First-principles data

- CsPbI$_{3}$ [I4/mcm, No. 140]: PBEsol+D3 calculated smallest direct gap 1.469 eV
- MgGeO3 [P21/m], +3.6% biaxial strain in the (001) plane: HISS calculated smallest direct gap 6.033 eV; vs lab value: unstrained MgGeO3 (Pbca): optical gap = 5.68 eV (polycrystal, 295 K, diffuse reflectance)
- Ga$_{2}$AlP$_{2}$As [P3m1, No. 156], +2.4% (0001) biaxial strain: HSE06 hybrid DFT calculated smallest direct gap 1.907 eV
- GeTe [Pmn2$_{1}$, No. 31]: HSE06 hybrid DFT calculated smallest direct gap 1.185 eV
- Sr$_{4}$N$_{2}$HBr [R$\bar{3}$m, No. 166]: DD-PBE0 calculated smallest direct gap 3.339 eV
- Ba$_{2}$PbSnSe$_{3}$S [Pm, No. 6]: HSE06 hybrid DFT calculated smallest direct gap 1.975 eV, shear modulus (Hill average) 14.81 GPa, Young's modulus (Hill average) 38.35 GPa, Poisson's ratio (Hill average) 0.294, longitudinal speed of sound in a polycrystal 3.015 km/s, transverse speed of sound in a polycrystal 1.627 km/s
- Al$_{2}$BP$_{3}$ [P3m1, No. 156]: DD-RSH-CAM calculated smallest direct gap 2.023 eV
- Zn5Ga2S8 [I-4m2]: HISS calculated smallest direct gap 3.556 eV
- MgSnPSb [I2$_{1}$2$_{1}$2$_{1}$, No. 24], lattice fixed to that of MgSnPAs: HSE06 hybrid DFT calculated smallest direct gap 1.174 eV
- HgGeS [P3m1, No. 156], (0001) plane strained biaxially by +2.4%, remaining dimensions unchanged: HSE06 hybrid DFT calculated smallest direct gap 1.916 eV
- ZnS [R3m, No. 160], lattice fixed to that of ZnSe: HSE06 hybrid DFT calculated smallest direct gap 2.779 eV; vs lab value: unstrained ZnS (sphalerite, F-43m): band gap = 3.54 eV (298 K)
- MgZn4Te5 [I-4m2]: HSE06 hybrid DFT calculated smallest direct gap 2.346 eV, hole mass (harmonic mean over directions) 0.277 m_e
- B$_{6}$NP$_{5}$ [Pmm2, No. 25]: evGW0@PBEsol calculated smallest direct gap 1.766 eV
- PdP$_{2}$ [C2/c, No. 15], uniaxial [001] strain of -0.8%: HSE06 hybrid DFT calculated smallest direct gap 1.529 eV, energy relative to the unstrained cell 1.076 meV/atom, uniaxial stress, positive in tension -2.523 GPa
- InScO$_{3}$ [R3c, No. 161], lattice fixed to that of YScO$_{3}$: SOGGA calculated smallest direct gap 2.503 eV
- Si$_{2}$GeSn [Fmm2, No. 42]: PBE0 calculated smallest direct gap 1.438 eV
- LuAg$_{2}$GaS$_{4}$ [I$\bar{4}$, No. 82]: HSE12s calculated smallest direct gap 2.983 eV, hole mass (harmonic mean over directions) 2.127 m_e, shear modulus (Hill average) 14.57 GPa, Young's modulus (Hill average) 40.28 GPa, elastic constant C11 67.31 GPa, elastic constant C12 48.57 GPa
- ZnGaAlS2O2 [C2], -1% biaxial strain in the (001) plane: B1WC calculated smallest direct gap 2.816 eV, energy relative to the unstrained cell 2.003 meV/atom, mean in-plane stress, positive in tension -1.853 GPa
- RbLiBr$_{2}$ [Immm, No. 71], uniaxial [100] strain of -0.75%: DFT (PBEsol) calculated smallest direct gap 4.168 eV
- Ag$_{2}$CdSnSTe$_{3}$ [Cm, No. 8], uniaxial [010] strain of -2%: r2SCANh calculated smallest direct gap 0.686 eV
- NaLiSeO$_{4}$ [I$\bar{4}$, No. 82]: DD-r2SCANH calculated smallest direct gap 9.325 eV
- LiC$_{2}$O$_{2}$ [C2/m, No. 12], +2% (010) biaxial strain: HSE06 hybrid DFT calculated smallest direct gap 4.132 eV, energy relative to the unstrained cell 2.686 meV/atom, mean in-plane stress, positive in tension 1.850 GPa
- Al$_{6}$SbAs$_{5}$ [Cm, No. 8]: AM05 (remark: doubtful: the gap is so narrow that the bands may be crossed or inverted) calculated smallest direct gap 0.220 eV
- RbIn$_{2}$TlSe$_{4}$ [P$\bar{6}$m2, No. 187]: revPBE0 calculated smallest direct gap 2.248 eV
- CdIn$_{2}$S$_{4}$ [I$\bar{4}$2m, No. 121]: PBE0+SOC calculated smallest direct gap 3.002 eV; vs lab value: CdIn2S4 (spinel, Fd-3m): smallest direct gap = 2.62 eV (300 K, allowed transition, optical)
- Cs$_{4}$Ca$_{2}$Te$_{3}$S [Cm, No. 8]: TASK calculated smallest direct gap 4.465 eV
- ZrSSe [P2$_{1}$/m, No. 11], +1.5% (100) biaxial strain: QSGW calculated smallest direct gap 2.054 eV
- CsIrTe$_{2}$ [R$\bar{3}$m, No. 166]: DD-RSH-CAM calculated smallest direct gap 1.591 eV
- TlCdInI$_{2}$Br$_{4}$ [C2, No. 5]: DD-PBE0+SOC calculated smallest direct gap 3.414 eV
- NaLiTeO$_{4}$ [I$\bar{4}$, No. 82], uniaxial [110] strain of +2.4%: HSE06 hybrid DFT calculated smallest direct gap 5.020 eV, energy relative to the unstrained cell 0.690 meV/atom, uniaxial stress, positive in tension 0.571 GPa
- Sr$_{3}$GeN$_{3}$ [R$\bar{3}$, No. 148]: optB88-vdW calculated smallest direct gap 0.724 eV
- Be$_{2}$Pb$_{2}$P$_{3}$Sb [C2, No. 5], lattice fixed to that of Be$_{2}$Sn$_{2}$P$_{3}$Sb: HISS+SOC (remark: doubtful) calculated smallest direct gap 0.472 eV